Benchmark for KNaNbOF5 (P4/nmm)

Highest zone-center phonon (calculated without LO-TO splitting): expt.: 975 cm⁻¹ (ATR infrared spectroscopy) | calculated: r2SCAN 978 cm⁻¹
Lattice constant a: expt.: 5.914 Å (single crystal, 100 K, single-crystal X-ray diffraction) | calculated: r2SCAN 5.9 Å
Lattice constant c: expt.: 8.511 Å (single crystal, 100 K, single-crystal X-ray diffraction) | calculated: r2SCAN 8.486 Å